Computed values

At the HISS level, the (11-20) surface of InMnVF6 (P312) (8.2 Å film) (remark: doubtful: the cells may differ in a second way, such as a distortion that only some of them made, so their differences needn't come from the stated change) shows a calculated band gap of 3.79 eV.
According to LDA, the ZrNbGa(1 0 0) surface (I4/mmm, No. 139) (9.6 Å thick film) has a calculated band gap of 0.00 eV.
At the HSEsol level, a sheet of MgI2 (P3m1) (2 layers) shows a calculated band gap of 4.48 eV.
At the r2SCAN+SOC level, the (001) surface of ScHfZr2 (Pnma) (6.4 Å film) shows a calculated band gap of 0.00 eV.
According to PBEsol, the BaCu2GaS4(1 0 0) surface (I-42m, No. 121) (9.5 Å thick film) has a calculated band gap of 0.00 eV.
At the HSE06 level, Ti2VSn (P4/mmm, No. 123) shows a calculated band gap of 0.00 eV.
According to HISS, the (100) surface of LaIr2GaGe (P4/nmm) (12.6 Å film) has a calculated band gap of 0.00 eV.
Experiment gives Lu2Si2O7 (C2/m) an optical gap of 7.15 eV (10 K, exciton peak in synchrotron VUV luminescence excitation). According to PBEsol, Lu2Si2O7 (lutetium pyrosilicate) (P21/c, No. 14) has a calculated band gap of 4.78 eV.
At the HSE06 level, the ScGa2AlO6(0 0 1) surface (C2/c, No. 15) (10.3 Å thick film) shows a calculated band gap of 4.25 eV.
At the MS-B86bl level, Ta2W3CrN6 (C2/m, No. 12) shows a calculated band gap of 0.00 eV.
At the HSE06 level, the Ti6WIr5(0 1 0) surface (Cmmm, No. 65) (12.9 Å thick film) shows a calculated band gap of 0.00 eV.
At the HSE12s+SOC level, the HfWN(11-20) surface (P3m1, No. 156) (4.7 Å thick film) shows a calculated band gap of 0.00 eV.
According to PBEsol, the Sc5Ag4In(1 1 0) surface (P4/mmm, No. 123) (7.2 Å thick film) has a calculated band gap of 0.00 eV.
At the r²SCAN level, the (010) surface of V6Mo2Mn (C2/m) (8.5 Å film) shows a calculated band gap of 0.00 eV.
At the HSE06 level, the Ti4In(0 1 0) surface (Immm, No. 71) (7.8 Å thick film) shows a calculated band gap of 0.00 eV.
According to HSE06, the (110) surface of Ca4Mg (P-421c) (19.9 Å film) has a calculated band gap of 0.00 eV.
According to HSEsol, the Y2AsSb(11-20) surface (P63/mmc, No. 194) (10.4 Å thick film) has a calculated band gap of 0.00 eV.
According to BLYP+D3(BJ), KNa2LaI6 (R3) has a calculated band gap of 2.79 eV.
At the r2SCAN+D3(BJ) level, the (100) surface of Nb2In5 (P4/mbm) (10.0 Å film) shows a calculated band gap of 0.00 eV.
According to HISS, the FePTe(0 0 1) surface (P21/c, No. 14) (13.7 Å thick film) has a calculated band gap of 0.00 eV.
At the PBEsol level, a thin film exposing the (001) face of MnSi2 (manganese disilicide) (~15 Å thick, outermost Si replaced by Au) shows a calculated band gap of 0.00 eV.
According to optB86b-vdW+SOC, UHg2 (P6/mmm, No. 191) has a calculated band gap of 0.00 eV.
According to HISS, the BaCa2Mg2Sn2(10-11) surface (R-3m, No. 166) (13.0 Å thick film) has a calculated band gap of 0.00 eV.
At the PBEsol level, ZrCoBi (F-43m, No. 216) shows a calculated band gap of 1.01 eV.
According to HISS, the (110) surface of Ga2V2O7 (C2/m) (4.9 Å film) (remark: doubtful: the cells may be in different spin or electronic states, so their differences needn't come from the stated change) has a calculated band gap of 3.20 eV.
At the HSE06 level, the SrPtGa(11-20) surface (P-6m2, No. 187) (10.8 Å thick film) shows a calculated band gap of 0.00 eV.
According to HSE06, BaYF5 (Immm) has a calculated band gap of 8.32 eV.
According to HSEsol, the (100) surface of EuFCl (P4/nmm) (4.0 Å film) has a calculated band gap of 2.75 eV.
According to optB88-vdW, the Ca2Cu4SiGe(10-10) surface (P-3m1, No. 164) (7.1 Å thick film) has a calculated band gap of 0.00 eV.
Measurements on WO3 (hexagonal, P6/mmm) find an optical gap of 3.17 eV (nanostructure, hydrothermal nanosheet film grown with 20% ethanol, UV-Vis Tauc plot). According to HSE06, hexagonal tungsten trioxide (P6/mmm, No. 191) has a calculated band gap of 1.70 eV.
At the HSE06 level, a thin film exposing the (11-20) face of TlCdInBr6 (~10 Å thick, outermost Br replaced by I) shows a calculated band gap of 3.45 eV.
At the r2SCAN+rVV10 level, Hf2WGa2 (P4/mbm) shows a calculated band gap of 0.00 eV.